DFT results

Crystal	Space group	System	Method	Remark	Calculated minimum vertical band gap [eV]	expt.
21R-SiC	R3m	-	PBEsol	-	2.836	SiC (3C, F-43m): smallest direct gap 6.0 eV (298 K)
alpha-SnSe	Pnma	+2.25% shear strain between [001] and [100]	GW (G₀W₀@PBE)	-	0.985	unstrained SnSe (orthorhombic layered Pmcn, Pnma): smallest direct gap 1.05 eV (300 K, polarised white-light reflection/transmission)
Ge4SSe3	Pm	-	LDA	-	0.915	-
Ga2SeTe	P63mc	-	HSE06@PBE	-	1.067	GaTe0.5Se0.5 (alloy, monoclinic, C2/m): band gap 1.8 eV (nanostructure, photoluminescence)
BiLiS2	R-3m	-	HSE06@PBE	-	1.994	-
Ge2In2O5	P-3m1	keeping the Sc2Ge2O5 lattice	vdW-DF-cx	-	0.542	-
MoTe4W	-	atomically thin sheet	r2SCAN	-	1.122	-
HfZr3O8	Pmm2	+0.8% biaxial strain in the (100) plane	PBE	-	4.274	-
C8Si7Sn	R3m	(0001) plane strained biaxially by -0.5%	GFN1-xTB (tight binding)	-	2.479	-
GeSn5N8	Pm	-	HSE06@PBE	-	1.217	-
GeO4Ti	Cmmm	at a pressure of 5 GPa	GW (G₀W₀@PBEsol)	-	3.033	-
LiO6RbTa2	Fm-3m	at a pressure of 7.5 GPa	AM05	-	2.126	-
Sb3Te6Y	-	atomically thin sheet	BLYP	-	1.246	-
As3Ga5InP3	P3m1	at a pressure of 3 GPa	HSE06@PBE	-	1.514	-
tricalcium tungstate (Ca3WO6)	R-3	-	HSE03	-	4.413	-
Bi2GeTe4	-	atomically thin sheet	HSE06	-	1.543	-
ilmenite-type zinc metasilicate	-	uniaxial [1-100] strain of +1.5%	PBE0	-	6.331	-
Li2Nb4O11	C2/m	-	PBE0	-	4.976	-
CsCl-type CsI	Pm-3m	-	GW (G₀W₀@PBE)	-	5.805	band gap 6.2 eV
spinel ZnIn2O4	Fd-3m	+0.5% biaxial strain in the (001) plane	BLYP+D3	-	1.196	-
CdMgS2	P-6m2	-	rev-vdW-DF2	-	1.147	-
HfSnS4	P-3m1	at 2 GPa	LDA	-	1.376	-
Hf2Se6Zr	P-31m	-	LDA (VWN)	doubtful: the gap is so narrow that the bands may be crossed or inverted	1.052	-
AuCu3OS	R3m	keeping the AgCu3OS lattice	HSE06	-	1.137	-
rutile tin(IV) oxide	-	-	B3LYP	-	3.074	band gap 3.8 eV (rutile, powder, UV-vis-NIR diffuse reflectance)
GeSi11	Pmm2	uniaxial [010] strain of +3%	PBEsol	-	0.166	-
Li2NbS6Ta	R3	(0001) plane strained biaxially by +1%	HSE06@PBE	-	1.867	-
MoS2Se2W	P3m1	-	GFN1-xTB (tight binding)	-	1.240	MoS2Se2W (alloy, P63/mmc): optical gap 1.74 eV (nanostructure, UV-Vis absorbance)
As2Ga3P	I-4m2	-	r2SCAN	-	1.359	-
indium mononitride (InN)	F-43m	+3% strain along [110], no Poisson relaxation	HSE06	-	0.354	unstrained InN (zincblende, F-43m): band gap 0.61 eV (direct)
CCaFKO3	P-6m2	+2% biaxial (0001) strain at constant perpendicular cell length	vdW-DF-cx	-	4.495	-
NO6PRb2	Pm	keeping the K2PNO6 lattice	vdW-DF-cx	-	3.186	-